Calculated properties

formula & symmetry & case & functional & remark & result & experiment \\
\hline
TiCu2Ga5 & I4/mmm & -0.5% biaxial strain in the (001) plane & r²SCAN & - & unit-cell edge length a 3.815 Å; lattice constant c 15.70 Å; density 7.608 g/cc; mean distance to the closest neighbouring atom 2.614 Å; d_min(Cu–first shell) 2.586 Å; maximum distance from Cu to its first-shell neighbors 2.700 Å & - \\
monoclinic SSeTe4Zn6 & Cm & - & GGA-PBEsol & - & unit-cell edge length a 15.90 Å; b lattice parameter 4.239 Å; lattice constant c 9.652 Å; density 5.379 g/cc; mean distance to the closest neighbouring atom 2.483 Å; angle β between the conventional lattice vectors a and c 105.8 degrees & - \\
Ag7Zn3 & C2/m & -2% biaxial strain in the (001) plane & r²SCAN & - & unit-cell edge length a 9.360 Å; b lattice parameter 2.826 Å; lattice constant c 12.42 Å; density 9.801 g/cc; mean distance to the closest neighbouring atom 2.755 Å; d_min(Ag–first shell) 2.720 Å & - \\
Zr2Ti5C3N4 & R3m & -1.2% biaxial strain in the (0001) plane & r²SCAN & - & unit-cell edge length a 3.074 Å; lattice constant c 53.49 Å; density 5.849 g/cc; mean distance to the closest neighbouring atom 2.157 Å; d_min(Zr–first shell) 2.240 Å; maximum distance from Zr to its first-shell neighbors 2.304 Å & - \\
hexagonal MoS2Se2Ta & P-6m2 & (0001) plane strained biaxially by +1.6% & r2SCAN+D3(BJ) & - & unit-cell edge length a 3.364 Å; lattice constant c 12.52 Å; density 6.753 g/cc; mean distance to the closest neighbouring atom 2.508 Å; d_min(Ta–first shell) 2.477 Å; maximum distance from Ta to its first-shell neighbors 2.477 Å & - \\
C5H4O3 & P21/c & at 8 GPa & HSE06+D3 & - & unit-cell edge length a 4.701 Å; b lattice parameter 5.368 Å; lattice constant c 14.50 Å; density 2.049 g/cc; mean distance to the closest neighbouring atom 1.137 Å; d_min(C–first shell) 1.068 Å & C5H4O3 (P21/c): a = 5.108, b = 5.854, c = 16.014 Å (120 K, X-ray diffraction, on the paper's own axes) \\
cubic Co3V & Pm-3m & (111) plane strained biaxially by +1% & r²SCAN & - & unit-cell edge length a 3.495 Å; density 8.860 g/cc; mean distance to the closest neighbouring atom 2.459 Å; d_min(Co–first shell) 2.459 Å; maximum distance from Co to its first-shell neighbors 2.483 Å; strain perpendicular to the (111) plane -0.463 % & unstrained Co3V (Pm-3m): a = 3.562 Å (polycrystal, X-ray diffraction) \\
wolframite-type gallium tantalate & - & (010) plane strained biaxially by -1% & HSE & - & unit-cell edge length a 4.550 Å; b lattice parameter 5.626 Å; lattice constant c 4.914 Å; density 8.309 g/cc; mean distance to the closest neighbouring atom 1.920 Å; d_min(O–first shell) 1.892 Å & GaTaO4 (P2/c): a = 4.594, b = 5.572, c = 4.968 Å (powder XRD, on the paper's own axes) \\
C6N6O3 & P21 & - & r2SCAN+D3(BJ) & - & unit-cell edge length a 5.917 Å; b lattice parameter 7.536 Å; lattice constant c 9.072 Å; density 1.754 g/cc; mean distance to the closest neighbouring atom 1.257 Å; angle β between the conventional lattice vectors a and c 107.2 degrees & a = 6.093, b = 7.504, c = 9.297 Å (293 K, on the paper's own axes) \\
trigonal C6H10O3 & P32 & - & r2SCAN+D3(BJ) & doubtful: two programs disagree under rVV10 & unit-cell edge length a 9.648 Å & a = 9.834, c = 5.995 Å (180 K, diffraction) \\
triclinic CrWZr10 & P-1 & (001) plane strained biaxially by +1.6% & r²SCAN & - & unit-cell edge length a 5.881 Å; b lattice parameter 6.894 Å; lattice constant c 7.624 Å; density 7.263 g/cc; mean distance to the closest neighbouring atom 2.847 Å; d_min(Zr–first shell) 2.741 Å & - \\
tetragonal CoPd2Zn & P4mm & (001) plane strained biaxially by +0.75% & GGA-PBEsol & - & unit-cell edge length a 2.753 Å; lattice constant c 6.959 Å; density 10.62 g/cc; mean distance to the closest neighbouring atom 2.548 Å; d_min(Pd–first shell) 2.540 Å; maximum distance from Pd to its first-shell neighbors 2.789 Å & - \\
trigonal Sc6SeTe8 & P3m1 & (0001) plane strained biaxially by +1% & r2SCAN+rVV10 & - & unit-cell edge length a 4.146 Å; lattice constant c 30.12 Å; density 5.070 g/cc; mean distance to the closest neighbouring atom 2.858 Å; d_min(Sc–first shell) 2.658 Å; maximum distance from Sc to its first-shell neighbors 3.059 Å & - \\
IrTe6Br3 & R-3c & -0.75% uniaxial strain along [0001] & r2SCAN+rVV10 & - & unit-cell edge length a 14.82 Å; lattice constant c 9.771 Å; density 6.416 g/cc; mean distance to the closest neighbouring atom 2.753 Å; d_min(Ir–first shell) 2.678 Å; maximum distance from Ir to its first-shell neighbors 2.678 Å & unstrained IrTe6Br3 (R-3c): a = 14.624, c = 9.848 Å (X-ray cell quoted from ICSD 423673) \\
tetragonal Al10CuNi8Rh & I4/mmm & (001) plane strained biaxially by +3% & r²SCAN & - & unit-cell edge length a 4.184 Å; lattice constant c 28.06 Å; density 6.125 g/cc; mean distance to the closest neighbouring atom 2.506 Å; d_min(Ni–first shell) 2.496 Å; maximum distance from Ni to its first-shell neighbors 2.515 Å & - \\
SrCaPtCuAl4 & C2 & Amm2 order & r²SCAN & - & unit-cell edge length a 4.177 Å; b lattice parameter 11.03 Å; lattice constant c 7.236 Å; density 4.924 g/cc; mean distance to the closest neighbouring atom 2.638 Å & - \\
monoclinic CrRu2 & C2/m & (001) plane strained biaxially by -2.4% & r²SCAN & - & unit-cell edge length a 9.371 Å; b lattice parameter 2.605 Å; lattice constant c 6.348 Å; density 11.22 g/cc; mean distance to the closest neighbouring atom 2.532 Å; d_min(Ru–first shell) 2.518 Å & - \\
Hg2SO4 & P2/c & -2.4% uniaxial strain along [010] & r2SCAN+D3(BJ) & - & unit-cell edge length a 6.353 Å; b lattice parameter 4.289 Å; lattice constant c 8.467 Å; density 7.165 g/cc; mean distance to the closest neighbouring atom 1.689 Å; d_min(S–first shell) 1.457 Å & Hg2SO4 (P2/c): a = 6.28, b = 4.427, c = 8.367 Å (X-ray diffraction, on the paper's own axes) \\
orthorhombic ordered Si0.5Ge0.4Sn0.1 & Imm2 & uniaxial strain ∥ [001]: +2.4% & HSE & - & unit-cell edge length a 3.956 Å; b lattice parameter 3.961 Å; lattice constant c 28.92 Å; density 4.028 g/cc; mean distance to the closest neighbouring atom 2.430 Å; d_min(Si–first shell) 2.387 Å & - \\
tetragonal AsS3Sc4 & I4/mmm & - & r²SCAN & - & unit-cell edge length a 5.292 Å; lattice constant c 10.57 Å; density 3.936 g/cc; mean distance to the closest neighbouring atom 2.640 Å & - \\
tetragonal O3SnZr & P4mm & uniaxial strain ∥ [110]: -0.5% & r²SCAN & - & unit-cell edge length a 4.072 Å; lattice constant c 4.361 Å; density 5.924 g/cc; d_min(Sn–first shell) 2.426 Å; maximum distance from Sn to its first-shell neighbors 2.426 Å & - \\
trigonal AgF6KPt & P312 & (0001) plane strained biaxially by -1% & r²SCAN & - & unit-cell edge length a 5.950 Å; lattice constant c 5.126 Å; density 4.819 g/cc; mean distance to the closest neighbouring atom 2.085 Å; d_min(K–first shell) 2.647 Å; maximum distance from K to its first-shell neighbors 2.647 Å & - \\
orthorhombic Bi2Hf3Sb & Cmcm & - & r²SCAN & - & unit-cell edge length a 3.785 Å; b lattice parameter 10.66 Å; lattice constant c 14.28 Å; density 12.39 g/cc; mean distance to the closest neighbouring atom 2.912 Å & - \\
orthorhombic Au5Ge6Pd3Sn2Sr4 & Fmm2 & - & r²SCAN & - & unit-cell edge length a 8.944 Å; b lattice parameter 8.965 Å; lattice constant c 21.65 Å; density 8.909 g/cc; mean distance to the closest neighbouring atom 2.733 Å & - \\